First-principles data

Compound, Space group, Case, Method, Remark, Result, experiment
Ba3SrGa4Si4, P-6m2, -0.75% uniaxial strain along [0001], GGA-PBEsol, -, lattice constant c 4.909 Å; density 4.914 g/cm³; mean distance to the nearest neighbour 2.766 Å; mean transverse strain 0.125 %, -
hcp Au, P63/mmc, +1% uniaxial strain along [11-20], r²SCAN, "doubtful: the k-mesh, or the interpolation on it, may be too coarse", lattice constant c 4.858 Å; mean transverse strain -0.362 %, "unstrained Au (P63/mmc): a = 2.9, c = 4.88 Å (diffraction)"
SnHgS2, P3m1, +1% uniaxial strain along [11-20], HSE, doubtful: two programs disagree under PBEsol, lattice constant c 10.52 Å, -
Au2SbTe, P-6m2, -, r²SCAN, doubtful: two programs disagree under PBEsol, lattice constant c 5.692 Å, -
NbAs, I41md, -1.2% biaxial strain in the (100) plane, r²SCAN, -, lattice constant c 11.64 Å; density 8.026 g/cm³; mean distance to the nearest neighbour 2.612 Å; shortest distance from As to its first shell of neighbours 2.605 Å; longest distance from As to its first shell of neighbours 2.622 Å; strain normal to the (100) plane 1.082 %, "unstrained NbAs (I41md): a = 3.453, c = 11.672 Å; unstrained NbAs (tetragonal, I41md): density = 7.93 g/cm³"
Ga2Se2Te, I41md, +3% biaxial strain in the (100) plane, r²SCAN, -, lattice constant c 11.15 Å; density 4.609 g/cm³; mean distance to the nearest neighbour 2.474 Å; shortest distance from Te to its first shell of neighbours 2.562 Å; longest distance from Te to its first shell of neighbours 2.587 Å; strain normal to the (100) plane -1.061 %, "unstrained Ga2Se2Te (I41md): a = 7.261, c = 10.72 Å (diffraction)"
Ba3Hf2O7, I4/mmm, +0.75% biaxial strain in the (100) plane, r²SCAN, -, lattice constant c 21.98 Å; density 7.613 g/cm³; mean distance to the nearest neighbour 2.263 Å; shortest distance from Ba to its first shell of neighbours 2.694 Å; longest distance from Ba to its first shell of neighbours 2.974 Å; strain normal to the (100) plane -0.375 %, -
KHF, C2/m, -, GGA-PBEsol, doubtful, lattice constant c 7.612 Å, -
BaS2, I4/mmm, -, GGA-PBEsol, doubtful, lattice constant c 9.034 Å, -
Ba2RuRhGe2, P-4m2, +1% uniaxial strain along [100], GGA-PBEsol, -, lattice constant c 8.240 Å; density 6.777 g/cm³; mean distance to the nearest neighbour 2.746 Å; shortest distance from Ru to its first shell of neighbours 2.464 Å; longest distance from Ru to its first shell of neighbours 2.479 Å; mean transverse strain -0.514 %, -
wurtzite MgSe, P63mc, -1.5% biaxial strain in the (10-10) plane, HSE, -, lattice constant c 6.711 Å; density 3.300 g/cm³; mean distance to the nearest neighbour 2.563 Å; shortest distance from Mg to its first shell of neighbours 2.563 Å; longest distance from Mg to its first shell of neighbours 2.572 Å; strain normal to the (10-10) plane 1.543 %, "unstrained MgSe (hexagonal, P63mc): a = 4.145, c = 6.723 Å; unstrained MgSe (rock salt, Fm-3m): density = 4.2 g/cm³"
MgCdPd3Si, R3m, +0.8% uniaxial strain along [1-100], r²SCAN, -, lattice constant c 11.22 Å; density 8.259 g/cm³; mean distance to the nearest neighbour 2.565 Å; shortest distance from Si to its first shell of neighbours 2.449 Å; longest distance from Si to its first shell of neighbours 2.453 Å; mean transverse strain -0.229 %, -
3R-MoSe2, -, +1.5% uniaxial strain along [1-100], HSE06+D3, -, lattice constant c 19.54 Å; density 6.926 g/cm³; mean distance to the nearest neighbour 2.506 Å; shortest distance from Mo to its first shell of neighbours 2.505 Å; longest distance from Mo to its first shell of neighbours 2.519 Å; mean transverse strain -0.357 %, "unstrained MoSe2 (3R, R3m): a = 3.292, c = 19.392 Å; unstrained MoSe2 (P63/mmc): density = 6.9 g/cm³"
GaBP2, P-4m2, -0.8% uniaxial strain along [100], r²SCAN, -, lattice constant c 5.155 Å; density 3.801 g/cm³; mean distance to the nearest neighbour 2.107 Å; shortest distance from P to its first shell of neighbours 2.043 Å; longest distance from P to its first shell of neighbours 2.292 Å; mean transverse strain 0.130 %, -
RbYS2, P63/mmc, +1.5% biaxial strain in the (10-10) plane, HSE, -, lattice constant c 15.54 Å; density 3.547 g/cm³; mean distance to the nearest neighbour 2.911 Å; shortest distance from S to its first shell of neighbours 2.762 Å; longest distance from S to its first shell of neighbours 2.785 Å; strain normal to the (10-10) plane -0.837 %, -
TiNiSi4, R-3m, +1.5% uniaxial strain along [11-20], r²SCAN, -, lattice constant c 22.65 Å; density 4.121 g/cm³; mean distance to the nearest neighbour 2.352 Å; shortest distance from Si to its first shell of neighbours 2.270 Å; longest distance from Si to its first shell of neighbours 2.985 Å; mean transverse strain -0.435 %, -
Ba3Lu4O9, R3, +1.2% biaxial strain in the (10-10) plane, r²SCAN, -, lattice constant c 25.16 Å; density 7.948 g/cm³; mean distance to the nearest neighbour 2.279 Å; shortest distance from O to its first shell of neighbours 2.160 Å; longest distance from O to its first shell of neighbours 2.375 Å; strain normal to the (10-10) plane -0.825 %, "unstrained Ba3Lu4O9 (R3): a = 6.03, c = 24.753 Å"
SrVNO2, Ima2, -, r²SCAN, doubtful, lattice constant c 8.235 Å, -
RbMg4P2As, P4/mmm, +2.4% uniaxial strain along [100], HSE, -, lattice constant c 10.41 Å; density 2.587 g/cm³; mean distance to the nearest neighbour 2.731 Å; shortest distance from As to its first shell of neighbours 2.770 Å; longest distance from As to its first shell of neighbours 2.797 Å; mean transverse strain -0.331 %, -
NaCdSb, P63/mmc, -, HSE, doubtful: two programs disagree under PBEsol, lattice constant c 8.632 Å, -
ZrGeO4, I41/a, +1.6% biaxial strain in the (100) plane, HSE, -, lattice constant c 10.72 Å; density 5.949 g/cm³; mean distance to the nearest neighbour 1.834 Å; shortest distance from O to its first shell of neighbours 1.772 Å; longest distance from O to its first shell of neighbours 1.776 Å; strain normal to the (100) plane -1.216 %, "unstrained ZrGeO4 (I41/a): a = 4.866, c = 10.55 Å (X-ray diffraction)"
HoCo3B2, P6/mmm, +1.5% uniaxial strain along [11-20], GGA-PBEsol, doubtful, lattice constant c 2.940 Å; longest distance from B to its first shell of neighbours 2.057 Å; mean transverse strain -0.426 %, unstrained HoCo3B2 (P6/mmm): c = 3.023 Å (X-ray diffraction)
SeOF2, P21/m, -, r2SCAN+D3(BJ), -, lattice constant c 4.529 Å; density 3.510 g/cm³; mean distance to the nearest neighbour 1.676 Å; β of the conventional cell 109.5 °, -
ZnBr3, C2, -, GGA-PBEsol, doubtful, lattice constant c 9.063 Å, -